DFT results

[r²SCANh] TlYS2 [#166]: computed smallest valence-to-conduction band gap at the same k-point = 3.509 eV
[GW (G0W0@PBE)] Janus SnSSe [P3m1]: computed smallest valence-to-conduction band gap at the same k-point = 1.898 eV
[PBE+D3] rutile-type SiO2: computed smallest valence-to-conduction band gap at the same k-point = 5.301 eV; vs experiment: optical gap = 8.75 eV (single crystal, 290 K, optical absorption threshold)
[HSE06 hybrid DFT] MgHf2O5 [#63], at 5 gigapascals: computed smallest valence-to-conduction band gap at the same k-point = 6.670 eV
[HSE06@PBE] SrBaZr2O6 [#123]: computed smallest valence-to-conduction band gap at the same k-point = 5.445 eV
[GW (G0W0@PBE)] CsCl-type CsI [#221]: computed smallest valence-to-conduction band gap at the same k-point = 5.606 eV; vs experiment: band gap = 6.4 eV (host lattice of activated phosphor)
[GLLB-SC] tetragonal BaTiO3 [#99], +1.5% equibiaxial strain in (100): computed smallest valence-to-conduction band gap at the same k-point = 4.115 eV; vs experiment: unstrained BaTiO3 (tetragonal, P4mm): smallest direct gap = 3.13 eV (single crystal, 298 K, from k^2 extrapolation, optical absorption edge)
[PBE0@PBE] Ge3Si5 [#8]: computed smallest valence-to-conduction band gap at the same k-point = 2.027 eV